Calculated properties

## Ga₂NAs [R3m], (11-20) surface plane, slab thickness = 3.6 Å
r2SCAN meta-GGA results
electron affinity: 3.27 eV

## zinc-blende GaAs [F-43m], (110) surface, 8.0 Å film
PBE+D3(BJ) results
remark: doubtful: it includes the strain energy of another functional's geometry
surface energy: 0.81 J/m²
experiment: surface energy = 0.76 J/m² ((110) face, fracture surface energy)

## SbGaSe₂Te [C2/m], free-standing 2D crystal, 2 layers thick
DFT-LDA results
ionization potential: 5.11 eV

## GaAlN₂ [Pmn2₁]
DFT (PBE) results
lattice constant a: 3.171 Å
lattice constant b: 5.496 Å
lattice constant c: 5.135 Å
density: 4.628 g/cm³
mean distance to the nearest neighbour: 1.915 Å
shortest distance between two atoms: 1.896 Å

## CuAgGa₂Se₄ [I-4]
optB86b-vdW results
computed gap between filled and empty levels: 0.143 eV

## GaAl₃O₆ [R-3], (11-20) surface plane, slab thickness = 4.9 Å
HSE06 hybrid DFT results
computed smallest direct gap: 5.211 eV
experiment: GaAl3O6 (alloy, R-3c): band gap = 7.88 eV (film, XPS energy-loss onset)

## NbS₂ [P-3m1], free-standing 2D crystal, layer count 1
PBE+D3(BJ) results
mean distance to the nearest neighbour: 2.472 Å
height between the outermost atoms: 3.101 Å
lattice constant a: 3.335 Å

## KNa2AsO4 [I-42m], (100) surface, 5.7 Å film
DFT (PBEsol) results
electron affinity: 2.50 eV